With DFT (r2SCAN), we obtain for HgKF₃ (Pm-3m) a mean atomic volume of 18.4 Å3/atom. As measured, HgKF3 (Cmmm) has a volume of 17.15 Å³/atom (diffraction). With DFT (r2SCAN), we obtain for the (001) facet of MgS (Cm) (remark: may be polar) a surface energy per unit area of 0.56 J/m2. Calculations on Rh3In2P (P4132) with DFT-PBEsol yield a mean atomic volume of 15.5 Å3/atom. Calculations on Ag₂Te₃O₈ (P2₁/c) with hybrid DFT (HSE06) yield a theoretical smallest direct band-gap energy Eg,dir of 3.21 eV and a bandgap calculated with spin–orbit coupling (SOC) of 3.16 eV. With DFT (r2SCAN), we obtain for Hf₇Ge₁₆SiO₄₈ (P2) a net spin moment of 0.00 μ_B/atom. With DFT (r2SCAN), we obtain for InNb₄B₆S₂ (P-6m2) a mass density of 6.25 g/cm3, a ΔE vs. competing phases of 11 meV/atom, a cohesive energy Ec of 6.31 eV atom⁻¹ and an electronic DOS g(EF) of 0.30 per eV per atom. Calculations on CdSb₂O₆ (P-31m) with DFT (r2SCAN) yield a mean atomic volume of 12.8 Å3/atom. With DFT (r2SCAN), we obtain for AlLaBr₆ (P-1) a net spin moment of 0.00 μ_B/atom. Calculations on Mg₃GeTe (Pmm2) with r2SCAN+rVV10 yield a mass density of 3.43 g/cm3 and a cohesive energy Ec of 2.97 eV atom⁻¹. With DFT (r2SCAN), we obtain for SnAlTi₆O (Pmn2₁) an incompressibility of 129 GPa. With DFT (r2SCAN), we obtain for InAsO₃ (Pnma) a mean atomic volume of 12.5 Å3/atom. With DFT (r2SCAN), we obtain for the (101) facet of CoGe₂ (I4/mcm) a vacuum work function of 4.62 eV. Calculations on Sn₅Pt₄ (P6₃/mmc) with BEEF-vdW yield a mean atomic volume of 22.2 Å3/atom. With DFT-PBEsol, we obtain for TiHfCN (R-3m) a ΔEf of -1.43 eV atom⁻¹. With DFT (r2SCAN), we obtain for GdAg24AlRh6F48 (P1) an incompressibility of 63 GPa. With DFT (r2SCAN), we obtain for the (001) facet of Ir₇Rh₃Ni₂W₄ (Pm) (no spin) a surface energy per unit area of 2.72 J/m2.